Simulation summary

cubic MgTi2Ir (Fm-3m, #225) by PBEsol+DMFT => computed band gap 0.00 eV
tetragonal TiTaAl6 (P4/mmm, #123) by MS-PBEl => formation energy from the elements -0.36 eV/atom
hexagonal NaCuS (P6_3/mmc, #194) by PET-OMat-S (machine-learned potential) (remark: without LO-TO splitting) => highest phonon wavenumber at q = 0 (without LO–TO splitting) 258 cm-1
orthorhombic Bi2OSe2 (Cmc2_1, #36) by DFT (r2SCAN) => electron effective mass m* 0.32 mₑ
MnNiO2 (Cmmm), at 4 GPa by DFT (PBEsol) => density of states within about 0.2 eV of the Fermi energy 0.677 states/eV per atom, spin polarization P close to the Fermi level 12.44 %, largest single-site spin moment (m_max) 3.776 μB
monoclinic ZnV2O6 (C2, #5) by DFT (PBEsol) => wavenumber of the lowest-lying optical phonon at the Brillouin zone centre (negative if imaginary) 54.55 cm-1, orientationally averaged refractive index in the long-wavelength limit 2.147
rhombohedral Ti2AlC (R-3m, #166) by AM05 => V/N 13.7 Å³ per atom
monoclinic GaAlNSb (Cc, #9) by PET-OMat-S (machine-learned potential) => wavenumber of the lowest-lying optical phonon at the Brillouin zone centre (negative if imaginary) 95.95 cm-1
bromellite (BeO) by WC => computed minimum direct band gap 7.397 eV [lab value: band gap = 10.6 eV (wurtzite)]
orthorhombic Ni5Sb (Cmmm, #65) by DFT (r2SCAN) => formation energy from the elements -0.02 eV/atom
orthorhombic Sc2HfN (Immm, #71) by DFT (r2SCAN) => density of states within about 0.2 eV of the Fermi energy 0.740 states/eV per atom, mean magnitude of the group velocity on the Fermi surface 2.820 10⁵ m/s, unscreened plasma energy averaged over polarisation directions 3.374 eV, orientationally averaged ρλ figure of merit 14.04 10⁻¹⁶ Ω m²
MoPt2-type WPt2, at 4 GPa by hybrid DFT (HSE06) (remark: without LO-TO splitting) => highest phonon wavenumber at q = 0 (without LO–TO splitting) 199 cm-1
monoclinic Cr2GaC (C2/m, #12) by DFT (PBEsol) (remark: doubtful: it relaxed to a cell whose proportions differ from the given one's by over 8%) => longitudinal sound velocity vl (polycrystalline) 6.389 km s⁻¹, shear sound speed (polycrystalline) 3.282 km s⁻¹, Debye temperature (elastic) 492.7 K
trigonal GaPbIO6 (P312, #149), +1% biaxial strain in the (0001) plane, other dimensions held by SCAN => ΔE vs. the undeformed cell 2.456 meV/atom, mean in-plane stress σ∥ (positive = tensile) 3.411 GPa
W2RuAl (Cmmm) by PET-OMAD-S (machine-learned potential) => wavenumber of the lowest-lying optical phonon at the Brillouin zone centre (negative if imaginary) -35.62 cm-1
YRhPb (P4/nmm) by DFT (r2SCAN) => V/N 23.2 Å³ per atom